Computed values

Task: estimate the r²SCAN-D4//PBE0-D3(BJ) result for the gas-phase reaction In(OEt)3 + H2S → In(OEt)2(SH) + EtOH (remark: not checked against measurements; the reactants first form a complex; the barrier from the reactants' complex may be much higher).
Answer: activation enthalpy at 298 K (one step, from separated reactants) -54.7 kJ/mol

Task: estimate the HSE06 ΔSCF on r²SCAN+rVV10 geometries result for a surface In atom (bonded to 5 O, and to Cl of the adsorbate; 1.2 Å below the adsorbate-free surface's top heavy atom) beside the adsorbed product of the step MoO2Cl2 → MoO2Cl* + Cl* on bare bixbyite In2O3(111) (coverage 0.56 per nm²) (remark: its lab check passed, but had no case like this; its calibration, in a metal, may not carry over; the product may have lower forms).
Answer: core-level In 3d5/2 binding energy (from the vacuum level of the adsorbate-free surface, calibrated to one measured line) 449.74 eV

Q: What does r²SCAN-D4/SMD//B3LYP-D4 give for hydrolytic Si–N scission mediated by aqueous HF in a Si(NHSiH3)2F-NHSiH3 cluster representing silicon nitride (3 further explicit waters, etchant at 1 mol/L, associative path) (remark: this method missed its lab check; the change with temperature is unreliable; ωB97M-V's Si-N barriers are far below those from measured etch rates)?
A: The log10 of the Eyring rate per bond in s⁻¹ (80 °C, 1 mol/L of etchant) is 4.1.

Task: estimate the r²SCAN+rVV10//rev-vdW-DF2 result for Ir(cyclo[CCHCHCHCH])(C2H4)2 adsorbed on Si-terminated IrSi(011) (axes b < a < c) (remark: the same calculation in rev-vdW-DF2 missed its lab check).
Answer: formation energy (against Ir(s), CH4(g) and H2(g)) 9.29 eV

Task: estimate the r²SCAN-D4/SMD//B3LYP-D4 with 12 explicit outer waters result for the aqueous half-reaction [Mn(NH3)(H2O)5]³⁺ + e⁻ ⇌ [Mn(NH3)(H2O)5]²⁺ (remark: the method's mean absolute error on like measurements is 0.30 V).
Answer: standard reduction potential vs SHE 0.80 V

Task: estimate the DD-PBE0 on HSE06 geometries result for a Mg-on-Si substitution next to interstitial H in 4H-silicon carbide (4H polytype, charge +1, spin 1, on the quasi-cubic site of Si, about Cs symmetry, nucleus: C with 3 Si at 1.85 to 1.86 Å and 1 Mg at 2.16 Å, 3.39 Å from the atom with the most spin).
Answer: isotropic ¹³C hyperfine coupling a 16.0 MHz, axial ¹³C hyperfine coupling b (A∥ = a + 2b) 15.7 MHz and net spin on the atom (in its Voronoi cell) 0.335 electrons

Task: estimate the r²SCAN+rVV10 result for the initially bare (10-10) surface of wurtzite ZnO after O→S exchange of 3.0 per nm² (1.34 nm² cell).
Answer: mean Bader charge (added S bonded to 3 Zn) -0.90 e and mean S-Zn bond length (added S bonded to 3 Zn) 2.253 Å

Task: estimate the PBEsol on rescaled r²SCAN geometries result for an unsupported 1.05-nm-thick nanosheet with (100) faces, made of intermetallic IrAl [Pm-3m] (7 atomic layers, both faces Al-terminated, 300 K, current along [011]) (remark: not checked against measurements).
Answer: ballistic conductance per width 7.42 G₀/nm, ballistic conductance per cross-sectional area 0.549 ×10¹⁵ S/m², ratio to the bulk's ballistic conductance per area 1.71, ratio to the bulk's conductivity (at the same constant relaxation time) 1.15 and share of the ballistic conductance in the majority spin channel 58 %

Task: estimate the HSE06 result for O vacancy near the amorphous SiO2/amorphous InGaZnO4 interface (model 2) (0.5 Å into the amorphous SiO2 from interface 2, at a site bonded to 1 Si + 2 Zn) (remark: one site in one model).
Answer: net spin moment (charge state +1) 1 μB, shortest distance across the vacancy, Zn-Zn (charge state +1) 3.48 Å and largest Hirshfeld spin of one atom, on Si (charge state +1) 0.55 μB

Q: What does PBEsol give for migration of the H interstitial in zircon-type hafnium silicate (path: the lowest for long-range travel along one line, charge +1) (remark: not checked against measurements)?
A: The migration barrier is 0.29 eV, the migration volume (positive if pressure raises the barrier) is 0.2 Å³, the slope of the migration barrier with tensile biaxial strain in the (001) plane is 7 meV/%, the slope of the migration barrier with tensile strain under uniaxial stress along [100] (minimum over orientations) is 2 meV/% and the slope of the migration barrier with tensile strain under uniaxial stress along [100] (maximum over orientations) is 4 meV/%.

Task: estimate the r²SCAN+rVV10 result for an unsupported 8-cation-layer ZrO2 (100) slab cleaved from the tetragonal P42/nmc phase (indexed on a 3.6 × 3.6 × 5.2 Å cell, with 3 HF taken up on each face per 37 Å² cell) (remark: not checked against measurements; it may have no barrier to the lower form; sensitive to the arrangement of H; only metastable).
Answer: change from the bulk in the spacing between cation layers 1 and 2 (counted from the face with the higher vacuum level) -2.5 %, change from the bulk in the spacing between cation layers 2 and 3 (counted from the face with the higher vacuum level) 0.6 %, change from the bulk in the spacing between cation layers 3 and 4 (counted from the face with the higher vacuum level) -0.8 %, change from the bulk in the spacing between cation layers 4 and 5 (counted from the face with the higher vacuum level) 0.3 %, change from the bulk in the spacing between cation layers 5 and 6 (counted from the face with the higher vacuum level) 2.1 % and change from the bulk in the spacing between cation layers 6 and 7 (counted from the face with the higher vacuum level) 2.3 %

Q: What does LC-ωPBE-D3(BJ)/SMD//B3LYP-D4 give for the aqueous cleavage of the Si-N bond of Si(NH2)3-NHSi(OH)3 (a cluster model of silicon nitride) by H3PO4 (3 further explicit waters, etchant at 1 mol/L, associative path) (remark: this method missed its lab check)?
A: The Gibbs energy of the fourth transition state relative to the separated reactants (Si-N breaks, 25 °C) is -37.4 kJ/mol and the Gibbs energy of the product complex relative to the separated reactants (25 °C) is -52.8 kJ/mol.

Q: What does r²SCAN on HSE06 geometries give for Zn on In's site in InGaZnO4 [P2/m] (Ga and Zn ordered in rows, charge +1, spin 1, on the In site with 6 O at a mean 2.19 Å, about Cs symmetry, nucleus: O with 2 Zn at 2.04 to 2.05 Å and 2 In at 2.16 to 2.22 Å, 2.61 Å from the atom with the most spin, mean of 2 alike) (remark: in a test radical the isotropic part was over 25% off the all-electron value)?
A: The isotropic ¹⁷O hyperfine coupling a is -16.1 MHz and the axial ¹⁷O hyperfine coupling b (A∥ = a + 2b) is -16.6 MHz.

Q: What does B2GP-PLYP-D3(BJ)//ωB97X-D3(BJ) give for the gas-phase dissociative ionization e⁻ + CF3CHFCHF2 → CHF2CHF⁺ + CF3 + 2 e⁻ (parent molecule: 1,1,1,2,3,3-hexafluoropropane) (remark: this method's mean absolute error is over its lab check's limit)?
A: The thermochemical threshold energy at 0 K is 13.18 eV.

Task: estimate the RPBE//rev-vdW-DF2 result for an adlayer of CH3C on Si/Ti-terminated C54-TiSi2(131) (axes a < b < c) (1.11 nm² cell) (remark: not checked against measurements).
Answer: mean formation energy per adsorbate (0.9 per nm², against CH4(g) and H2(g)) 2.07 eV, mean formation energy per adsorbate (1.8 per nm², against CH4(g) and H2(g)) 2.08 eV, mean formation energy per adsorbate (2.7 per nm², against CH4(g) and H2(g)) 2.14 eV, mean formation energy per adsorbate (3.6 per nm², against CH4(g) and H2(g)) 2.14 eV, mean formation energy per adsorbate (5.4 per nm², against CH4(g) and H2(g)) 2.26 eV and mean formation energy per adsorbate (7.2 per nm², against CH4(g) and H2(g)) 2.42 eV

Task: estimate the r²SCAN+rVV10 result for a surface N atom (bonded to 6 Zr; 2.3 Å below the surface's top heavy atom; one of 13 alike) of ZrN(100) (clean surface).
Answer: shortest bond length N-Zr 2.17 Å and longest bond length N-Zr 2.32 Å

Task: estimate the HSE06 result for interstitial H in cubic BAs [F-43m] (charge -1) (remark: from a small supercell, whose images affect the defect strongly).
Answer: on-site force constant of H (softest direction) 5.2 eV/Å², on-site force constant of H (intermediate direction) 5.2 eV/Å² and on-site force constant of H (stiffest direction) 20.8 eV/Å²

Task: estimate the r²SCAN-D4//ωB97X-D3(BJ) result for the gas-phase protolysis Ni(CH2CHCH2)Cp + HCl → NiCpCl + CH3CHCH2 (remark: the same calculation in ωB97M-V missed its lab check on activation energies; a lower saddle may exist).
Answer: activation enthalpy at 298 K (from separated reactants, singlet path) 62.2 kJ/mol

Task: estimate the HSE06 on r²SCAN+rVV10 geometries result for Ce-substituted Pbca HfO2 (antipolar orthorhombic), Ce/(all cations) = 6.25% (clamped to the polar phase's (001) plane at +2% biaxial strain, in its own lowest orientation, one quasi-random Hf30Ce2O64 cell) (remark: not checked against measurements).
Answer: energy relative to the polar Pca21 film -9.5 meV per formula unit

Task: estimate the harmonic transition-state theory on r²SCAN+rVV10//rev-vdW-DF2 result for the reaction SiFI* → SiI* + F* on Ni/Si-terminated NiSi(010) (axes b < a < c) (remark: the same calculation in rev-vdW-DF2 missed its lab check on barriers; a much lower path may exist).
Answer: log10 of the forward rate constant in s⁻¹ (200 °C) -0.7, log10 of the forward rate constant in s⁻¹ (300 °C) 1.6, log10 of the forward rate constant in s⁻¹ (400 °C) 3.3 and log10 of the backward rate constant in s⁻¹ (300 °C, per site at unit coverages) 0.1

Task: estimate the HSE06 on r²SCAN geometries result for arsenic on a phosphorus site at an antiphase domain boundary lying on (110) in indium phosphide [F-43m] (after sliding sideways from the ideal structure, charge 0) (remark: not checked against measurements; the reference site may not be converged).
Answer: segregation energy (on the site nearest the fault plane, negative if bound) 0.023 eV and segregation energy (on the lowest site near the fault, negative if bound) 0.019 eV

Task: estimate the PBEsol + Boltzmann transport with electron-phonon scattering result for beta-PdBi2 (remark: the same calculation in r2SCAN missed its lab check; without dispersion, so weakly bound layers or chains may lie too far apart; the lattice has imaginary phonons at 295 K in one or more functionals).
Answer: phonon-limited resistivity at 295 K (along a) 23.3 μΩ cm, phonon-limited resistivity at 295 K (along c) 28.0 μΩ cm, phonon-limited resistivity at 295 K (from the conductivity's mean over directions) 24.6 μΩ cm and electron mean free path at 295 K, as ρλ over the phonon-limited resistivity 4.75 nm

Q: What does PBEsol give for the band of the bend of OH bonded to two Hf (the 3rd highest in wavenumber of 5 such; 4 modes per cell) at the reacting site after the step O-H* + HfCl4 → O-HfCl3* + HCl on hydroxylated (001) surface of monoclinic HfO2 with 7.6 bridging OH groups per nm² (1.1 nm² cell) (remark: such values missed their lab check in r2SCAN+rVV10; the product may have lower forms)?
A: The harmonic wavenumber (intensity-weighted mean) is 769 cm-1.

Q: What does HSE06 on r²SCAN+rVV10 geometries give for rock-salt CaO [Fm-3m]?
A: The computed band gap is 5.34 eV.
As measured, it has a band gap of 7.0 eV.